Simulation summary

Task: estimate the WC result for CoBiSe (space group Pmn21) (on the lattice of CoBiTe).
Answer: density of states within about 0.2 eV of the Fermi level 0.496 states/eV per atom

Q: What does HSE06 give for cristobalite-type PNO (space group I212121, orthorhombic) (+2% biaxial strain parallel to (010))?
A: The volume is 13.2 Å³ per atom.

Task: estimate the r2SCAN result for Al2O3 (space group Pnma).
Answer: volume 10.7 Å³ per atom
Measurements on Al2O3 (R-3c) find a volume of 8.50 Å³/atom (diffraction).

Task: estimate the HSE03 result for trigonal Ga2AlP2As (space group P-3m1, trigonal).
Answer: volume 17.3 Å³ per atom

Task: estimate the r2SCAN result for hexagonal ordered Zn0.75Cd0.25S (space group P63mc, hexagonal).
Answer: density 4.333 g/cm³, mean distance to the nearest neighbour 2.363 Å, lattice constant a 7.783 Å, lattice constant c 6.383 Å, mean distance from Cd to its 4 nearest neighbours 2.521 Å and mean distance from Zn to its 4 nearest neighbours 2.345 Å

Q: What does HSE06+BSE give for MgSiO3 post-perovskite (space group Cmcm)?
A: The binding energy of the lowest direct exciton is 0.488 eV, the energy of the lowest bright exciton is 6.531 eV and the refractive index at 589 nm with excitons is 1.809.
Experiment gives MgSiO3 (clinoenstatite) a refractive index of 1.66 (at 589 nm, single value).

Task: estimate the MACE-MPA-0 (machine-learned potential) result for NbCo4Al (space group F-43m) (+1.5% uniaxial strain along [001]) (remark: without LO-TO splitting).
Answer: highest zone-center phonon frequency 336 cm⁻¹

Task: estimate the r2SCAN result for cubic Ba2AlTaO6 (space group Fm-3m, cubic) (remark: without LO-TO splitting).
Answer: highest zone-center phonon frequency 782 cm⁻¹

Task: estimate the r2SCAN result for monoclinic AgTaO3 (space group C2/m, monoclinic) (-1.6% biaxial strain parallel to (010)).
Answer: static dielectric constant 16.7
Experimentally, unstrained AgTaO3 (R3c) has a static permittivity of 150 (powder, dielectric measurement at 1 MHz).

Q: What does PBEsol give for AlB2N3 (space group I-4m2) (+0.5% biaxial strain in the (001) plane)?
A: The volume is 7.3 Å³ per atom.

Task: estimate the r2SCAN result for tetragonal MgTaCu2 (space group P4/mmm, tetragonal).
Answer: resistivity times mean free path, ρλ (in the basal plane) 7.226 10⁻¹⁶ Ω m² and resistivity times mean free path, ρλ (along c) 11.26 10⁻¹⁶ Ω m²

Task: estimate the PBEsol result for tetragonal ordered PdIn0.5Ga0.5 (space group P4/mmm, tetragonal).
Answer: bulk modulus 143 GPa